Simulation summary

zinc-blende tin carbide (110) surface, 3.6 Å film, hydrogen-capped by PBEsol => conduction band minimum below the vacuum level 2.07 eV
cubic silver(I) oxide (111) surface in Pn-3m, 5.4 Å film by LDA => conduction band minimum below the vacuum level 5.09 eV
WZ aluminum arsenide (11-20) surface, 4.0 Å film by PBEsol => conduction band minimum below the vacuum level 3.78 eV [experimental value: AlAs (zincblende, F-43m): electron affinity 3.5 eV (298 K)]
AgInTe2 in R3m, (11-20) surface, 8.8 Å film by revPBE => conduction band minimum below the vacuum level 4.11 eV
anticotunnite sodium sulphide (010) surface, 10.8 Å film by PBEsol => conduction band minimum below the vacuum level 2.34 eV
BAs in P63/mmc, sheet, 4 layers by HSE06 => conduction band minimum below the vacuum level 4.94 eV
SrCd2As2 (0001) surface in P-3m1, 14.7 Å film by PBEsol => conduction band minimum below the vacuum level 4.00 eV
HfZrSeS2O3, atomically thin sheet by SCAN (remark: doubtful) => conduction band minimum below the vacuum level 4.22 eV
Cu2AlGaO4 in P-3m1, (11-20) surface, 4.4 Å film by PBE => conduction band minimum below the vacuum level 3.89 eV
hexagonal-diamond Ge in P63/mmc, (11-20) surface, 6.0 Å film, hydrogen-capped by PBE => conduction band minimum below the vacuum level 3.13 eV
chalcopyrite AgGaS2 in I-42d, (110) surface, 6.0 Å film by PBE0@PBE => conduction band minimum below the vacuum level 3.39 eV
PbGeSSe (100) surface in Pmn21, 6.1 Å film by revTPSS => conduction band minimum below the vacuum level 3.96 eV
beta-Ga2O3 in C2/m, (100) surface, 11.9 Å film by PBE0@PBE => conduction band minimum below the vacuum level 4.05 eV [experimental value: electron affinity 4 eV (single crystal, (100) face, photoemission spectroscopy)]
ordered Mg0.5Zn0.5O (11-20) surface in R3m, 9.8 Å film by r2SCAN => conduction band minimum below the vacuum level 3.48 eV
GeBiSbTe4 in R3m, atomically thin sheet, 1 layer by HSE06 (remark: doubtful) => conduction band minimum below the vacuum level 4.18 eV
CdSb2 (100) surface in Pna21, 5.7 Å film by PBE+D3(BJ) => conduction band minimum below the vacuum level 3.36 eV
Te8Se (100) surface in C2, 7.4 Å film by PBEsol => conduction band minimum below the vacuum level 4.09 eV
alpha-tin monoselenide in Pnma, atomically thin sheet, 2 layers by rVV10 => conduction band minimum below the vacuum level 3.73 eV [experimental value: SnSe (orthorhombic (GeS-type, Pnma)): electron affinity 4.03 eV ((100) face, photoemission plus optical absorption)]
cobalt diphosphide (010) surface in P21/c, 11.1 Å film by PBEsol => conduction band minimum below the vacuum level 4.89 eV
SiS2 in P42/nmc, sheet, 1 layer by PBE+D3(BJ) => conduction band minimum below the vacuum level 3.80 eV
monoclinic indium tantalate (001) surface, 7.8 Å film by r2SCAN+rVV10 => conduction band minimum below the vacuum level 3.69 eV
lanthanum silver oxysulfide (100) surface in P4/nmm, 8.2 Å film by PBE+D3(BJ) => conduction band minimum below the vacuum level 2.71 eV
A-type Y2O3 in P-3m1, (0001) surface, 5.8 Å film by r2SCAN => conduction band minimum below the vacuum level 2.11 eV [experimental value: Y2O3 (Ia-3): electron affinity 1.84 eV]
Zn2SeTe in P3m1, (11-20) surface, 4.1 Å film by PBEsol => conduction band minimum below the vacuum level 3.06 eV